[DFT (PBEsol)] ordered Cs₀.₅Rb₀.₅SbO₃ (Fm3̄m, No. 225), tin on the antimony site, 12.5% Sn: density of states within about 0.4 eV of the Fermi energy = 0.251 states/eV per atom
[DFT-LDA] KSbS2 (C2/c), (001) surface, 14.6 Å film: theoretical lowest direct bandgap = 1.248 eV [experimental value: bulk KSbS2 (C2/c): band gap = 1.67 eV (polycrystal, 300 K, database entry flagged as not calculated)]
[PBEsol+SOC] MoGeSi (I4mm): density of states within about 0.2 eV of the Fermi energy = 0.126 states/eV per atom
[SCAN] HfSSe, neutral Hf vacancy (next to 4 S and 2 Se) in a sheet, 36-atom cell (remark: doubtful): work function = 6.56 eV
[r²SCAN+rVV10] ordered CuGa₀.₅Al₀.₅O₂ (C2/m, No. 12), neutral aluminum vacancy defect, under +2.4% of biaxial strain in the (10-10) plane, 32-atom cell, from the pure elements (remark: doubtful: it includes the strain energy of another functional's geometry): E_form = 10.15 eV
[PET-MAD-S 1.6 (machine-learned potential)] ordered ReS₁.₅Se₀.₅ (Pm, No. 6), phosphorus on the selenium site, 1 in 4 (remark: doubtful: it includes the strain energy of another functional's geometry): energy of substitution = 0.07 eV
[DFT (PBEsol)] ordered In₀.₅Ga₀.₅N (Cm, No. 8): average volume per atom = 13.3 Å^3/atom
[PET-OMAD-S (machine-learned potential)] beta-Ge₃N₄ (P6₃/m, No. 176): formation energy per atom = -0.20 eV/atom [experimental value: Ge3N4 (phase not stated): formation enthalpy = -65.3 kJ/mol (298 K)]
[DFT (PBEsol)] LuY (R-3m), (10-10) surface, 6.0 Å film: specific surface energy = 1.20 J/m²
[DFT (PBE)] K4Sn5Si7P12 (Pm): CBM effective mass = 0.44 mₑ
[PBE+D3(BJ)] Mo₃NbS₅Se₃ (P3m1, No. 156), neutral selenium-on-sulfur antisite (site 3 of 5), 36-atom cell: mean radial displacement of the defect's first coordination shell (positive outward) = 0.043 Å, maximum host-atom displacement Δr_max = 0.052 Å
[DFT (PBEsol)] delafossite InCuO₂, (101̄0) surface plane, 5.7 Å film: mean distance to the closest neighbouring atom = 1.858 Å, slab thickness between the outermost nuclei = 5.207 Å, shortest interatomic distance d_min = 1.723 Å
[PBE+D3(BJ)] monoclinic InSe, two-dimensional crystal, 4 layers: electron affinity = 4.19 eV [experimental value: InSe (layered, R3m): electron affinity = 4.45 eV (few layers)]
[DFT (PBEsol)] IrRu₂, (0001)-cut slab, about 13 Å thick ({111} on the underlying cubic axes), with Ag for the outermost Ru: density of states within about 0.2 eV of the Fermi energy = 0.760 states/eV per atom
[LDA (VWN)] fcc Ni, (1 1 1) surface plane, 10.2 Å film: total magnetic moment per atom = 0.64 μB/atom
[DFT (PBEsol)] Ge₃C (P3m1, No. 156), (112̄0) surface plane, 3.6 Å film: mean distance to the closest neighbouring atom = 2.011 Å, slab thickness between the outermost nuclei = 2.966 Å, shortest interatomic distance d_min = 1.865 Å